## Ba₂HfOS₃ (Immm), biaxial ε_∥ = +0.5%, (001) plane
SCAN0 results
calculated band gap E_g: 3.5 eV

## NiPtBi₃ (P2₁/m), uniaxial strain ∥ [001]: +0.75%
HSE12s results
calculated band gap E_g: 0.0 eV

## C₄H₆S₄ (P2₁/c)
DSH results
calculated band gap E_g: 2.8 eV

## Mo2W2S7Te (P3m1)
DFT (LDA) results
calculated band gap E_g: 0.5 eV

## Li3N (P6/mmm), -1% biaxial strain in the (0001) plane
AM05 results
calculated band gap E_g: 1.1 eV
experiment: unstrained Li3N (P6/mmm): band gap 2.2 eV (300 K)

## M-carbon (C) (C2/m)
DFT-PBEsol results
calculated band gap E_g: 3.4 eV
experiment: C (phase not stated): band gap 5.47 eV (indirect)

## La₄PtZn₂Pd (Pmm2), keeping the La₄PtNi₂Pd lattice
hybrid DFT (HSE06) results
calculated band gap E_g: 0.0 eV

## SeOI₂ (P2₁/m), keeping the SOI₂ lattice
HSEsol results
calculated band gap E_g: 1.7 eV

## ZnRhSi₂ (P4/nmm), [010] axis strained by +4.5%, remaining dimensions unchanged
DFT (r2SCAN) results
calculated band gap E_g: 0.0 eV

## HfAg₅ (P4/mmm)
TPSS results
calculated band gap E_g: 0.0 eV

## Pb₃In₄O₉ (R32), keeping the Ba₃In₄O₉ lattice
hybrid DFT (HSE06) results
calculated band gap E_g: 2.9 eV

## LaAg5Se4 (C2/m), -1.6% biaxial strain in the (100) plane
SG4 results
calculated band gap E_g: 0.0 eV

## NbAs (Cmcm)
r²SCAN+SOC results
calculated band gap E_g: 0.0 eV
experiment: NbAs (I41md): band gap 0 eV (metallic, no gap)

## ordered Sn₂.₅Si₁.₅Pb (Imm2), biaxial ε_∥ = +1%, (001) plane
r²SCAN-L results
calculated band gap E_g: 0.0 eV

## CsMoSeO₆ (P312)
hybrid DFT (HSE06) results
calculated band gap E_g: 0.0 eV

## ordered HgS₀.₂₅Te₀.₇₅ (P-43m)
r²SCAN+D3(BJ) results
calculated band gap E_g: 0.0 eV

## Lu8AsP3Sb4 (I4/mmm)
hybrid DFT (HSE06) results
calculated band gap E_g: 0.0 eV

## LiSe₂ (Pa-3)
hybrid DFT (HSE06) results
calculated band gap E_g: 0.0 eV

## CaCu₂O₃ (Pmmn), uniaxial strain ∥ [100]: -3%
HISS results
calculated band gap E_g: 0.0 eV

## Y₂NiO₄ (I4/mmm), keeping the La₂NiO₄ lattice
HISS results
calculated band gap E_g: 3.6 eV

## Ba2ZrPbO6 (P4/mmm)
DFT (LDA) results
calculated band gap E_g: 0.6 eV

## In₃Sn₅ (Pmmm)
MS-PBEl results
calculated band gap E_g: 0.0 eV

## HgGaSbSe (R3m)
PBEsol+D3(BJ) results
calculated band gap E_g: 0.0 eV

## Au₃AgBi₂In₂ (Cm)
hybrid DFT (HSE06) results
calculated band gap E_g: 0.0 eV

## KNaCdSnS₄ (I-4), [100]–[001] shear strain: +2.25%
WC results
calculated band gap E_g: 1.9 eV

## C₈H₈Br₄ (P2₁/c), biaxial ε_∥ = +1.5%, (001) plane
TPSSh results
calculated band gap E_g: 4.3 eV

## BaCaPb (Pnma)
PBEsol+D3 results
calculated band gap E_g: 0.3 eV

## BN (F-43m)
GLLB-SC results
calculated band gap E_g: 6.6 eV
experiment: band gap 6.4 eV (zincblende, 300 K, indirect)

## Zn₂TiSe₄ (I-42m)
evGW0@PBEsol results
calculated band gap E_g: 2.5 eV

## cubic CsPbBr3 (Pm-3m)
DFT-PBEsol results
calculated band gap E_g: 1.4 eV

## ZnAl₂Se₂S₂ (P-4)
rSCAN results
calculated band gap E_g: 3.0 eV

## Rb2ScSbSe4 (P2/m)
TASK results
calculated band gap E_g: 2.0 eV